First-principles data

[DFT (r2SCAN)] Li2Mn3PuS6 (C2/m): V/N = 18.2 A^3/atom
[DFT (r2SCAN)] HfTi2NiIr2Al3 (Amm2): V/N = 15.3 A^3/atom
[r2SCAN+rVV10] TaNi2Te2Se (P2_1/m): V/N = 22.1 A^3/atom
[DFT (r2SCAN)] TiMnSi (Pnma): V/N = 14.2 A^3/atom
[r2SCAN+rVV10] C2H8Hg3NSb3Se8 (Aem2): V/N = 20.2 A^3/atom
[r2SCAN+rVV10] L11 silver antimony ditelluride: V/N = 27.8 A^3/atom [measured: AgSbTe2 (P4/mmm): volume 27.91 Å³/atom (293 K, diffraction)]
[r2SCAN+rVV10] Tl2TeS8 (P-1): V/N = 28.3 A^3/atom
[DFT (r2SCAN)] KTe2O6 (C2/m): V/N = 14.6 A^3/atom [measured: volume 14.34 Å³/atom (diffraction)]
[DFT (r2SCAN)] AgIn2Ga2 (Ibam): V/N = 22.1 A^3/atom
[r2SCAN+rVV10] NbOICl2 (C2): V/N = 25.7 A^3/atom
[DFT (r2SCAN)] CuGeF6 (P21/c): V/N = 11.4 A^3/atom
[DFT (r2SCAN)] Al5Si (Cm): V/N = 15.6 A^3/atom
[DFT (r2SCAN)] Zr9Cu2P4 (P4/mbm): V/N = 18.1 A^3/atom
[DFT (r2SCAN)] Sc3ZnC2 (P63/mmc): V/N = 15.9 A^3/atom
[DFT (r2SCAN)] PtAuAl4 (P4/mmm): V/N = 17.6 A^3/atom
[DFT (r2SCAN)] Ca16Mg3Sn13 (Amm2): V/N = 28.6 A^3/atom